## MgSc2Se6Si in R-3
r²SCAN results
bulk modulus B_0: 53 GPa

## lead niobium nitride Pb2NbN3 in C2/c
GGA-PBEsol results
m_e*: 0.64 m₀

## Magnéli phase O17Ti9
HSE results
remark: doubtful: the cell isn't fully relaxed
volume: 10.4 Å3/atom
measured: volume 10.53 Å³/atom (diffraction)

## Hf8Ni in I4/mmm
r²SCAN results
formation energy per atom: 0.11 eV atom⁻¹